Task: estimate the PBEsol+DMFT at 600 K result for α-VSr2O4 (#139) (double counting: following, kelvin: 600).
Answer: magnetic-ion contribution to the states at the poorer edge of the DMFT gap (0 if there is no gap or a wide band sets it) 0.0 %

Task: estimate the PBE0 result for Cd2Rb3F7 (#139).
Answer: DFT-PBE0 energy gap Eg 6.37 eV

Q: What does r2SCAN give for ZrCrAgSe4 (#74)?
A: The formation energy is -0.99 eV atom⁻¹.

Task: estimate the PET-MAD corrected by r²SCAN, by heating in classical dynamics result for TaTlO3 (#227).
Answer: first structural phase transition temperature (change in average-structure symmetry, MD with a DFT-corrected MLIP) 112 K

Q: What does r²SCAN+rVV10 give for SnTl2Te2 (#8)?
A: The formation energy is -0.30 eV atom⁻¹.

Q: What does r²SCAN+U give for CrCs2Br4 (#123)?
A: The ρ is 3.43 g/cm^3 and the signed distance to the hull of all other phases (positive above) is 22 meV/atom.

Q: What does r²SCAN+D4 give for AsHBr2 (#4)?
A: The formation energy is -0.31 eV atom⁻¹.

Q: What does r2SCAN give for CoGeO4H (#4) (spin polarisation off)?
A: The bulk elastic modulus is 226 GPa.

Q: What does r2SCAN give for RhSbSe (#198)?
A: The formation energy is -0.64 eV atom⁻¹.

Q: What does r2SCAN give for Au3Cu3Ge (#166)?
A: The formation energy is 0.06 eV atom⁻¹.

Task: estimate the r2SCAN result for Sn2Ag2Sr (#129).
Answer: formation energy -0.36 eV atom⁻¹

Q: What does HSE06 give for HfBiBaRbO6 (#216)?
A: The calculated minimum direct band gap is 2.87 eV.

Task: estimate the r²SCAN+rVV10 result for AgLi4I5 (#82).
Answer: formation energy -1.14 eV atom⁻¹

Q: What does r2SCAN give for Fe4MnYS4 (#10)?
A: The largest atomic magnetic moment is 4.21 μ_B, the saturation magnetisation μ_0M_s is 1.17 T, the unsigned degree of spin polarisation at EF is 98 % and the energy by which FM order is favored over the best competing order is 31 meV per magnetic atom.

Q: What does r2SCAN give for lithium triborate (LiB3O5) (#19)?
A: The net magnetization is 0.00 Bohr magnetons per atom.

Task: estimate the HSEsol result for Ag2GeS3 (#36).
Answer: calculated minimum direct band gap 1.80 eV, ρ 4.91 g/cm^3 and signed distance to the hull of all other phases (positive above) -13 meV/atom
Experiment gives it a smallest direct gap of 2.13 eV (powder, UV-vis diffuse reflectance) and a density of 4.82 g/cm³ (orthorhombic, experimental).

Task: estimate the r²SCAN+U result for TiCo3O5 (#5).
Answer: largest atomic magnetic moment 2.62 μ_B, saturation magnetisation μ_0M_s 0.75 T and energy by which FM order is favored over the best competing order -19 meV per magnetic atom

Q: What does HSE06 give for Pt2TlS3 (#166)?
A: The calculated electronic band gap is 1.53 eV.

Q: What does r2SCAN give for Ba2YBiO6 (R-3)?
A: The ρ is 7.00 g/cm^3, the signed distance to the hull of all other phases (positive above) is -92 meV/atom and the cohesive energy is 5.43 eV atom⁻¹.

Task: estimate the r²SCAN+rVV10 result for LiRbI2 (#122).
Answer: net magnetization 0.00 Bohr magnetons per atom

Task: estimate the r2SCAN result for TlInS2-III (P63/mmc).
Answer: net magnetization 0.00 Bohr magnetons per atom

Q: What does r²SCAN+D3 give for CuTe2I (#14)?
A: The volume per atom is 31.4 Å³/atom.
As measured, it has a volume of 30.99 Å³/atom (diffraction).

Q: What does r²SCAN+rVV10 give for Hf2SrBaTe6 (#31)?
A: The volume per atom is 32.4 Å³/atom.

Task: estimate the r²SCAN+rVV10 result for PbAgSF (#100).
Answer: volume per atom 18.8 Å³/atom